DFT results

With DFT (PBE), we obtain for Fe2PBi (P-6m2, No. 187) (P = 2.5 GPa) an average distance from each atom to its closest neighbor of 2.402 angstrom.

With DFT (PBE), we obtain for YGa2N3 (Cmcm, No. 63) a frequency of the lowest Γ-point optical mode (negative values denote imaginary frequencies) of -280.3 cm-1.

Calculations on wurtzite cadmium(II) sulfide (P63mc, No. 186) (-1% biaxial strain parallel to (10-10)) with Stillinger-Weber (force field) (remark: without LO-TO splitting) yield an ω_max(Γ) of 388 cm-1. Experiment gives CdS (F-43m) a highest zone-centre phonon of 246 cm⁻¹ (film, 4.1 nm, 100 K, in situ resonant Raman).

Calculations on Mg4GaSb (R-3m, No. 166) with DFT (PBEsol) yield an atomic volume of 24.0 Å^3/atom.

Calculations on TiMoN (I-4m2, No. 119) with DFT (PBEsol) yield a density of states within about 0.2 eV of the Fermi energy of 0.546 states/eV per atom.

Calculations on cubic dimagnesium stannide (sheared by +4.5% between the [001] and [110] axes) with r2SCAN meta-GGA yield a frequency of the lowest Γ-point optical mode (negative values denote imaginary frequencies) of 180.3 cm-1.

Calculations on MgPbSe2 (R3m, No. 160) with DFT-LDA yield a ΔH_f of -0.71 eV/atom.

Calculations on rock-salt magnesium sulphide with revPBE yield a calculated E_g^dir of 3.546 eV.

With DFT-LDA, we obtain for hexagonal boron nitride (remark: without LO-TO splitting) an ω_max(Γ) of 1396 cm-1. When it is measured, the highest zone-centre phonon is 1366 cm⁻¹ (hexagonal, AA' stacking, Raman spectroscopy).

Calculations on InTaS2Se2 (Pm) (-0.5% biaxial strain in the (100) plane) with PET-MAD-S 1.6+D3(BJ) (machine-learned potential) yield an atomic volume of 23.3 Å^3/atom.

With vdW-DF-cx, we obtain for CoAgGa (P3m1, No. 156) (ferromagnetic order) a density of states within about 0.4 eV of the Fermi energy of 0.842 states/eV per atom, a spin polarisation near the Fermi level of -47.87 % and a maximum local spin moment of 1.100 μB.

Calculations on SnPtS2Te2 (P2/m) (+0.75% biaxial strain in the (001) plane) with TPSS yield a density of states within about 0.2 eV of the Fermi energy of 0.210 states/eV per atom.